Simulation summary

DFT (PBEsol) predicts that GaAlNP (Pmm2) (+1% biaxial strain in the (001) plane) has a lattice parameter a of 3.523 angstrom, a b-axis length of 3.566 angstrom, a unit cell dimension c of 4.839 angstrom, a density ρ of 3.871 g/cc, a mean NN distance of 2.070 angstrom and a minimum distance from Ga to its nearest neighbors of 2.072 angstrom.

DFT (LDA) gives a free-standing 2D crystal of Ti2S3Se (+2% uniaxial strain along a shortest lattice vector) a lattice parameter a of 3.355 angstrom, a b-axis length of 5.660 angstrom, a mean NN distance of 2.381 angstrom, a geometric thickness (center to center of the outermost atoms) of 3.105 angstrom, a minimum distance from Ti to its nearest neighbors of 2.329 angstrom and a distance from Ti to its farthest first-shell neighbor of 2.589 angstrom.

In the lab, EuNi2As2 (I4/mmm) shows a = 4.101, c = 10.047 Å (tetragonal ThCr2Si2 type, single crystal, 2 K, single-crystal neutron diffraction). DFT (PBE) gives EuNi2As2 (I4/mmm) a lattice parameter a of 4.110 angstrom, a unit cell dimension c of 10.14 angstrom, a density ρ of 8.130 g/cc and a mean NN distance of 2.539 angstrom.

When TaGa3 (I4/mmm) is measured, a = 3.79, c = 8.94 Å (diffraction). DFT (PBEsol) gives D022 TaGa3 a lattice parameter a of 3.792 angstrom, a unit cell dimension c of 8.658 angstrom, a density ρ of 10.41 g/cc, a mean NN distance of 2.681 angstrom, a minimum distance from Ga to its nearest neighbors of 2.681 angstrom and a distance from Ga to its farthest first-shell neighbor of 2.877 angstrom.